Simulation summary

formula	space group	case	lab value	theory	remark	result
rhombohedral AlB3N4	R3m	(11-20)-oriented surface, 6.7 Å film	-	BEEF-vdW	-	calculated bandgap energy 2.11 eV
Mg2Ga	P-62m	-	Mg2Ga (P-62c): volume = 20.15 Å³/atom (diffraction)	r2SCAN	-	volume 19.9 A^3/atom
TaRh6Pt5	Cmmm	Au substituting for Pt (site 2 of 3), 1 in 15	-	r2SCAN	-	substitution energy 0.92 eV
CsCl-type VRu	-	Au at the vanadium position, 1 in 16	-	PBEsol	-	mean density of states in a window of roughly ±0.4 eV centred on E_F 1.260 states/eV per atom
FeCo4Al3	P4/mmm	(110) surface, 6.0 Å film	-	PBEsol	-	mean density of states in a window of roughly ±0.2 eV centred on E_F 0.863 states/eV per atom; spin polarisation near the Fermi level -23.18 %; largest on-site spin moment 2.816 μ_B
MgTaPd6	P4/mmm	neutral Ta vacancy, 32-atom cell	-	PBEsol	-	mean density of states in a window of roughly ±0.4 eV centred on E_F 0.782 states/eV per atom
orthorhombic ordered GaTe0.25Se0.75	Pmn21	Bi at the Te position, 1 in 4	-	LDA	doubtful: it includes the strain energy of another functional's geometry	substitution energy 1.27 eV
tetragonal NaLi2AgI4	I-42m	(100)-oriented surface, 9.9 Å film	-	LDA	-	electron affinity 3.35 eV